At the PBEsol level, the neutral point defect V<sub>Ga</sub> in hafnium gallium carbide (Hf<sub>2</sub>GaC) (R-3m, #166) (simulation box of 28 atoms) shows a density of states within about 0.4 eV of the Fermi level of 0.367 states/eV per atom.
According to PBEsol, a (100)-cut slab of intermetallic CoZnSn (thickness ≈ 10 Å, indices referred to the ordered cell, Cu substituted for the outermost Co) has a mean distance to the nearest neighbour of 2.474 Å, a height between the outermost atoms of 8.771 Å and a distance from a replaced site to the nearest atom of the rest of the film of 2.492 Å.
At the PET-OMAD-S (machine-learned potential) level, intermetallic La<sub>2</sub>PdAl<sub>6</sub> (P-3m1, #164) shows a bulk modulus of 78 GPa.
According to r²SCAN, the point defect B<sub>C</sub> (site 6 of 6) in GeSiC<sub>3</sub> (Cm, #8) (substitution level 1/18) has a substitution energy of -2.50 eV.
According to PBEsol, a neutral Nb vacancy in Nb2CuC (P63/mmc) (32-atom cell) has a density of states within about 0.4 eV of the Fermi level of 0.661 states/eV per atom.
According to HSE06, the point defect In<sub>Zn</sub> (site 2 of 2) in mercury zinc telluride (HgZn<sub>2</sub>Te<sub>3</sub>) (Cc, #9) (substitution level 1/12) has a computed widest gap near the Fermi level of 1.091 eV and a computed gap between filled and empty levels of 0.000 eV.
At the LDA level, CsAuS2 (P4/mbm) shows a mean electron effective mass of 0.56 m_e.
According to MVS, NdOBr (neodymium oxide bromide) (P4/nmm, #129) has a largest spin moment on one atom of 2.883 μB.
According to r²SCAN+D3(BJ), the point defect Zn<sub>Cu</sub> (site 1 of 2) in intermetallic TiCu<sub>2</sub> (P6<sub>3</sub>/mmc, #194) (substitution level 1/24) has a density of states within about 0.4 eV of the Fermi level of 0.740 states/eV per atom, a spin polarisation near the Fermi level of 17.17 %, a net spin moment of the cell of 20.32 μB and a largest spin moment on one atom of 1.278 μB.
According to PBEsol, intermetallic Rh<sub>2</sub>Co<sub>3</sub> (R-3m, #166) (remark: without LO-TO splitting) has a highest zone-center phonon frequency of 290 cm-1.
At the PET-OMat-S (machine-learned potential) level, the (010) surface of vanadium nickel germanide (VNiGe) (Pnma, #62) (7.2-Å-thick slab) shows a surface energy of 2.13 J/m2.
At the PBEsol level, the point defect P<sub>O</sub> (next to 4 Gd) in Gd<sub>2</sub>Zr<sub>2</sub>O<sub>7</sub> (gadolinium zirconate) (Fd-3m, #227) (substitution level 1/28) shows a mean distance from the doped site to its 4 nearest neighbours of 2.653 Å and a change in volume per atom of 5.869 %.
According to HSE06, the point defect Ga<sub>In</sub> (site 1 of 4) in a sheet of In<sub>4</sub>Se<sub>3</sub>S (12.5% Ga substitution) has a computed widest gap near the Fermi level of 2.333 eV and a computed gap between filled and empty levels of 2.333 eV.
According to HISS, the (010) surface of intermetallic Ru<sub>2</sub>AgCu<sub>3</sub> (Amm2, #38) (6.3-Å-thick slab) has a density of states within about 0.2 eV of the Fermi level of 0.291 states/eV per atom.
At the PET-OMat-S (machine-learned potential) level, the neutral point defect V<sub>Ni</sub> in niobium nickel silicide (NbNiSi) (Imma, #74) (36-atom cell, chemical potentials of the pure elements) shows a formation energy of 2.10 eV.
According to HSE06, ZnAl2Se4 (I-42m) has a computed smallest direct gap of 3.093 eV. In experiments on ZnAl2Se4 (I-4), the band gap is 3.52 eV (13 K, optical energy gap).
At the r²SCAN level, the (10-11) surface of Pt2Sn5 (R-3m) (3.9 Å film) shows a mean distance to the nearest neighbour of 2.739 Å, a distance between the film's outermost nuclei of 2.582 Å and a shortest distance between two atoms of 2.717 Å.
According to r²SCAN+SOC, lithium barium calcium phosphide (Li<sub>2</sub>BaCaP<sub>2</sub>) (P-3m1, #164) (remark: doubtful: it includes the strain energy of another functional's geometry) has a formation energy of -1.15 eV/atom.
According to SG4, beryllium zinc magnesium sulfide (BeZnMg<sub>6</sub>S<sub>8</sub>) (Amm2, #38) has a computed band gap of 3.21 eV.
According to optB86b-vdW, the (0001) surface of intermetallic Rh<sub>2</sub>Pt (P-3m1, #164) (13.2-Å-thick slab) has a work function of 5.44 eV.
According to r²SCAN+D3(BJ), a neutral Cu vacancy in MgCu2Zn10 (P-1) (26-atom cell, from the pure elements) (remark: doubtful: it includes the strain energy of another functional's geometry) has a formation energy of 0.79 eV.
According to HSE06, the (10-11) surface of Ba<sub>2</sub>N (dibarium nitride) (R-3m, #166) (16.8-Å-thick slab) has a density of states within about 0.2 eV of the Fermi level of 0.347 states/eV per atom.
At the r²SCAN level, the neutral point defect Sc<sub>Pt</sub> (site 2 of 4) in calcium scandium platinum phosphide (Ca<sub>2</sub>ScPt<sub>7</sub>P<sub>3</sub>) (I-4m2, #119) (simulation box of 26 atoms) shows a density of states within about 0.4 eV of the Fermi level of 0.328 states/eV per atom.
At the PBEsol level, the (10-10) surface of gold bismuth antimonide (AuBi<sub>2</sub>Sb) (R-3m, #166) (7.4-Å-thick slab) shows a computed band gap of 0.00 eV.
At the HSE06 level, intermetallic Ba<sub>2</sub>AgIn<sub>7</sub> (P-4m2, #115) shows a density of states within about 0.4 eV of the Fermi level of 0.325 states/eV per atom.
At the PBEsol level, the (0001) surface of intermetallic TiCo<sub>3</sub> (P6<sub>3</sub>/mmc, #194) (14.4-Å-thick slab) shows a work function of 4.86 eV.
At the BEEF-vdW level, the (001) surface of barium nickel nitride (Ba<sub>2</sub>NiN<sub>2</sub>) (I4/mmm, #139) (18.9-Å-thick slab) shows a work function of 2.20 eV.
At the SevenNet-l3i5+D3(BJ) (machine-learned potential) level, a sheet of SnPt2O6 (C2/m) (1 layer) shows a cleavage energy of 0.40 J/m2.
At the optPBE-vdW level, the point defect In<sub>Ga</sub> in hafnium tantalum gallium carbide (HfTaGaC) (P-3m1, #164) (substitution level 1/8) (remark: doubtful: it includes the strain energy of another functional's geometry) shows a substitution energy of 0.59 eV.
According to r²SCAN+SOC, the neutral point defect Pt<sub>Zn</sub> (5-fold site) in intermetallic Y<sub>3</sub>Pt<sub>2</sub>Zn<sub>9</sub> (C2/m, #12) (28-atom cell, chemical potentials of the pure elements) (remark: doubtful: it includes the strain energy of another functional's geometry) has a formation energy of -1.09 eV.
According to MACE-MPA-0 (machine-learned potential), intermetallic Ti<sub>3</sub>MnCr<sub>4</sub> (Im-3m, #229) has a formation energy of 0.05 eV/atom.
According to PBEsol, Ag21Al2Sn (Immm) has a formation energy of -0.04 eV/atom.